DFT results

InScN₂ in No. 129 by DFT-PBE => elastic Debye temperature 602.0 K
NiPt₃Ge₂Si₂ in No. 6 by vdW-DF-cx => volume 15.2 Å³ per atom
GaP in No. 166 by PET-MAD-S 1.6 (machine-learned potential) => shear modulus (Hill average) 50.72 GPa, Young's modulus (Hill average) 124.9 GPa, energy relative to the wurtzite structure 123.0 meV/atom, Poisson's ratio (Hill average) 0.231, Vickers hardness (empirical estimate) 7.658 GPa, longitudinal speed of sound in a polycrystal 5.930 km/s; vs observed: GaP (F-43m): shear modulus = 56.5 GPa, Young's modulus = 142 GPa, Poisson's ratio = 0.244 (isotropic average of measured elastic constants), longitudinal speed of sound = 6.33 km/s; GaP (zincblende, F-43m): Vickers hardness = 960 kgf/mm² (single crystal, microhardness, square-based pyramid)
ScLaBr₄Cl₂ in No. 6 by DFT-PBEsol (remark: doubtful: it relaxed to a cell whose proportions differ from the given one's by over 8%) => hole mass (harmonic mean over directions) 1.629 m_e
alpha-quartz SiO₂ by RPBE => calculated band gap 6.09 eV; vs observed: band gap = 9.0 eV (quartz, approximate)
Rh₂EuSi in No. 194 by PBE+U => lattice constant a 5.707 Å, lattice constant c 15.10 Å
B2 RuSc in No. 221, (001) biaxial strain, ε∥ = +1.5%, ε⊥ = 0 by DFT-PBEsol => density of states within about 0.2 eV of the Fermi level 0.966 states/eV per atom, mean Fermi velocity 4.964 10⁵ m/s, energy relative to the unstrained cell 7.687 meV/atom, mean in-plane stress, positive in tension 5.139 GPa
Ti₂SiGeO₈ in No. 71 by DFT-PBEsol => hole mass (harmonic mean over directions) 1.680 m_e
TiTaO4 in Cmmm, +1% biaxial strain in the (100) plane by DFT (LDA) => calculated band gap 0.00 eV
NiMnPd₂O₄ in No. 12 by hybrid DFT (HSE06) => calculated band gap 0.00 eV
Ti₂RuBa₃O₉ in No. 123 by DFT-PBE => spin polarisation near the Fermi level 4.90 %
Si₄N₄SO in No. 8 by DFT-PBE => electron effective mass 0.79 electron masses
wurtzite GaAs by MACE-MPA-0 (machine-learned potential) => elastic constant C44 25.80 GPa, Poisson's ratio (Hill average) 0.292, Vickers hardness (empirical estimate) 4.795 GPa, longitudinal speed of sound in a polycrystal 4.620 km/s, transverse speed of sound in a polycrystal 2.503 km/s, elastic Debye temperature 289.5 K; vs observed: GaAs (F-43m): Poisson's ratio = 0.24, Knoop hardness = 7.35 GPa (Knoop microindentation), longitudinal speed of sound = 5.15 km/s (acoustic velocity for backward Brillouin scattering), transverse speed of sound = 3.35 km/s (single crystal, 300 K, piezoelectrically active shear mode), Debye temperature = 344 K (0 K)
tetragonal PbTiO3 in P4mm, at 8 GPa by DFT-PBEsol => hole mass (harmonic mean over directions) 0.414 m_e
Cu in Fm-3m by DFT (LDA) => bulk modulus 202 GPa; vs observed: bulk modulus = 136.2 GPa (fcc, 300 K, electromagnetic acoustic resonance)
Sn in Ia-3 by DFT-PBEsol => volume 31.4 Å³ per atom; vs observed: Sn (I41/amd): volume = 27.06 Å³/atom (298 K, diffraction)
MgCl₂ in No. 58 by hybrid DFT (HSE06) => calculated smallest direct gap 6.409 eV; vs observed: MgCl2 (R-3m): band gap = 9.2 eV
PtTiSSe₃ in No. 156 by r2SCAN+D3(BJ) => volume 21.3 Å³ per atom
Ga₂NaKTe₄ in No. 97, -1% [110] uniaxial strain by MACE-MPA-0 (machine-learned potential) => volume 31.7 Å³ per atom
MoBaS₄ in No. 88 by DFT-PBEsol => hole mass (harmonic mean over directions) 1.077 m_e
Hf₂SrCaO₆ in No. 123 by optB88-vdW => volume 13.7 Å³ per atom
SiSn in No. 186 by DFT-PBE => volume 28.1 Å³ per atom
TiZrO₄ in No. 11 by DFT-PBE => volume 11.2 Å³ per atom
Ti₃ZrO₈ in No. 65 by DFT-PBE => lattice constant a 6.629 Å, lattice constant b 6.688 Å, lattice constant c 6.101 Å, density 4.455 g/cm³, mean distance to the nearest neighbour 1.978 Å, shortest distance from Zr to its first shell of neighbours 2.090 Å
4H-ZnS by Stillinger-Weber (force field) => volume 19.7 Å³ per atom; vs observed: volume = 19.81 Å³/atom (4-layer polytype, diffraction)
SrO2 in Cmcm by DFT-PBEsol => density 3.864 g/cm³, mean distance to the nearest neighbour 1.825 Å, lattice constant a 5.145 Å, lattice constant b 8.202 Å, lattice constant c 4.873 Å, shortest distance from Sr to another atom 2.485 Å; vs observed: SrO2 (tetragonal, I4/mmm): density = 4.71 g/cm³ (X-ray density)
In₅PAs₃Sb in No. 8 by GFN1-xTB (tight binding) (remark: without LO-TO splitting) => highest zone-center phonon 327 cm⁻¹
Zr₃NbC₂Ge₂ in No. 35 by SevenNet-0 (machine-learned potential) => volume 20.3 Å³ per atom
Cr₃Hf₂CN₄ in No. 166 by DFT (LDA) => density of states within about 0.2 eV of the Fermi level 0.607 states/eV per atom, spin polarisation near the Fermi level 50.52 %, largest spin moment on one atom 2.534 μB
beta-Si₃N₄ in No. 176, biaxially strained by +1% in the (0001) plane by GFN1-xTB (tight binding) => electron effective mass 1.23 electron masses; vs observed: Si3N4 (amorphous): electron mass = 0.5 m_e (film, approximate value)
NaTl-type AlLi by DFT (r2SCAN) => lattice constant a 6.329 Å, density 1.778 g/cm³, mean distance to the nearest neighbour 2.740 Å, shortest distance from Al to its first shell of neighbours 2.740 Å, longest distance from Al to its first shell of neighbours 2.740 Å; vs observed: a = 6.37 Å (δ, cubic), density = 1.725 g/cm³ (δ, cubic)
La2Se2HI in Pmm2, +2% biaxial strain in the (100) plane, other dimensions held by optB88-vdW => calculated smallest direct gap 0.597 eV